DFT results

Compound  Symmetry  Theory  Remark  Formation energy [eV/atom]  lab value
ScCoNi2B2  Cccm, no. 66  DFT-HSE06  -  -0.43  -
Ti4C2GeSn  P-6m2, no. 187  DFT-PBEsol  -  -0.87  -
Ba2Zn4AlGaCd2  Amm2, no. 38  BEEF-vdW  -  -0.25  -
TaMoRu3Ir3  P-6m2, no. 187  OFR2  -  -0.36  -
CaAuRuSi2  I-4m2  rSCAN  doubtful: it includes the strain energy of another functional's geometry  -0.56  -
BaCaSb  P4/nmm  DFT-PBEsol  -  -0.88  -
SrMgAuAg  R3m, no. 160  LAK  -  -0.45  -
Hf2NbAl  P4/mmm, no. 123  rev-vdW-DF2  -  -0.20  -
Hf2SnSiO8  Cmm2, no. 35  DFT-HSE06  -  -2.80  -
NbSb4  C2/c  DFT-HSE06  -  0.00  -
Ru3RhAu4  C222  DFT-r2SCAN  -  0.37  -
SrNi3  R-3m, no. 166  DFT-PBEsol  -  -0.02  -
HfCr2SiC4  P3m1, no. 156  MACE-MPA-0 (machine-learned potential)  -  0.21  -
nickel oxide (NiO)  R-3m, no. 166  RPA@r²SCAN  doubtful: it includes the strain energy of another functional's geometry  -1.11  formation enthalpy -239.7 kJ/mol, or -1.242 eV/atom (powder, 298 K, experimental value from Kubaschewski's thermochemical tables)
In2Ga2AsSb3  Pmm2, no. 25  r²SCAN+D3(BJ)-ATM  -  -0.23  -
TiAsH  F-43m  MS2  -  0.03  -
V2Pd3  I4/mmm, no. 139  BEEF-vdW  -  -0.18  -
BaMnPF  P4/nmm, no. 129  WC  -  -2.00  -
VMo2N3  R32, no. 155  DFT-PBEsol  -  -0.86  -
CoNi3S4  P-43m, no. 215  optB88-vdW  -  -0.49  -
Ta2VPd9  P-3m1  DFT-PBEsol  -  -0.37  -
AgBiO2  C2/m, no. 12  r²SCAN+D4  doubtful: it includes the strain energy of another functional's geometry  -0.83  -
BaTiIrGa  F-43m  TM  -  0.13  -
ScIn2N3  Immm, no. 71  DFT-PBEsol  -  -0.56  -